| crystal | space group | case | functional | calculated band gap [eV] | measured |
|---|---|---|---|---|---|
| CdO₆Sn₃Zn₂ | Cmm2 | same cell size and shape as MgSn₃Zn₂O₆ | vdW-DF-cx | 0.00 | - |
| NbS₆SnV | R3 | - | rev-vdW-DF2 | 0.00 | - |
| Ta2V3W | R-3m | +2% biaxial strain in the (11-20) plane | GGA-PBEsol | 0.00 | - |
| ordered Al₀.₆₂₅Ga₀.₃₇₅N | C222 | - | DD-r2SCANH | 4.29 | - |
| CdCl₆Sn | R3̄ | - | r²SCAN | 2.49 | - |
| Ag₃Ti₂ | Cmcm | - | r²SCAN | 0.00 | - |
| GaO₆ScY₂ | R3̄ | same cell size and shape as Y₂ScAlO₆ | B1WC | 6.12 | - |
| Ga₂O₆SnZn | R3 | - | LDA | 1.84 | - |
| Cd₅Hg₂S₇ | R3m | - | HSE | 1.37 | - |
| AlB2-type MgB2 | P6/mmm | - | SCAN | 0.00 | band gap = 0 eV (a metal, no gap) |
| Co2Pd2Ni3 | Cm | - | BEEF-vdW | 0.00 | - |
| Au₆Ge₅ | C2/m | - | GGA-PBEsol | 0.00 | - |
| Hf2Ti2IrCu | P4/mmm | -3.6% biaxial strain in the (001) plane | vdW-DF-C09 | 0.00 | - |
| BiLuO₇Si₂ | C2 | - | HSE | 4.82 | - |
| In₂S₃Se₃Zr₂ | Pm | - | HSE | 0.00 | - |
| BeHgSi2N4 | C222 | - | HSE | 0.00 | - |
| HfN₄RuTiZr | P2/m | biaxially strained by +1.5% in the (001) plane | LDA | 0.00 | - |
| Ge₇S₂SeTe₄ | R3m | - | SCAN | 0.30 | - |
| F₆MgSrZn | P312 | biaxially strained by +1% in the (0001) plane | GGA-PBEsol | 5.25 | - |
| Pd₃Si₄Y₂Zn | P4̄m2 | - | HISS | 0.00 | - |
| ordered Ba₀.₅Sr₀.₅Cl₂ | P4/mmm | biaxially strained by +2.4% in the (110) plane, cell otherwise fixed | GGA-PBEsol | 4.88 | - |
| Ag₄La₅Sn | P4/mmm | under +2.25% shear between [110] and [001] | r2SCAN+SOC | 0.00 | - |
| ZnAl2Se4 | R-3m | +3% biaxial strain in the (0001) plane | DD-r2SCANH | 2.16 | unstrained ZnAl2Se4 (I-4): band gap = 3.52 eV (13 K, optical energy gap) |
| Mg₄SSe₄Zn | P1 | -2% uniaxial deformation along [001] | DD-RSH-CAM | 4.08 | - |
| Pt₂Se₃Te₃V | P3m1 | - | HSE06+D3(BJ) | 0.00 | - |
| NbNiPt | Pma2 | same cell size and shape as NbCuNi | HSE | 0.00 | - |
| HgPb₇Se₇Te | P3m1 | - | LAK | 0.00 | - |
| As₇BiS₁₂ | Pm | - | LC-ωPBE | 5.48 | - |
| GaHf₄O₈ | F4̄3m | biaxially strained by -1.5% in the (001) plane, cell otherwise fixed | HSE03 | 0.00 | - |
| Ga5Al3P5As3 | Pm | - | HSE | 1.18 | - |
| Mo2Cu3Ni3 | P-6m2 | +3.6% shear strain between [0001] and [11-20] | WC | 0.00 | - |
| Nb₄P₅ | I4/m | biaxially strained by +0.5% in the (001) plane | GGA-PBEsol | 0.00 | - |